Computed values

formula & symmetry & system & theory & remark & result & observed \\
\hline
NiCO3 & R-3c & - & DFT-HSE06 & not the ground state & calculated largest energy gap near the Fermi level 4.790 eV; calculated energy separation between the highest filled and lowest empty states 4.790 eV; maximum atom-resolved spin moment 1.752 Bohr magnetons & ordered moment 1.9 μB (for Ni, at 4.5 K, by neutron diffraction, on a powder) \\
MnTiF6 & Fm-3m & (001) slab, 11.9 Å film & DFT-PBEsol & - & CBM depth below vacuum 5.2 eV & - \\
In3AlP2Sb2 & Cmm2 & As substituting for Sb, 1 in 8 & SevenNet-0 (machine-learned potential) & - & substitution energy -0.4 eV & - \\
YVO4 & I41/amd & Br substituting for O, 1 in 24 & DFT-r2SCAN & doubtful: it includes the strain energy of another functional's geometry & substitution energy 4.5 eV & - \\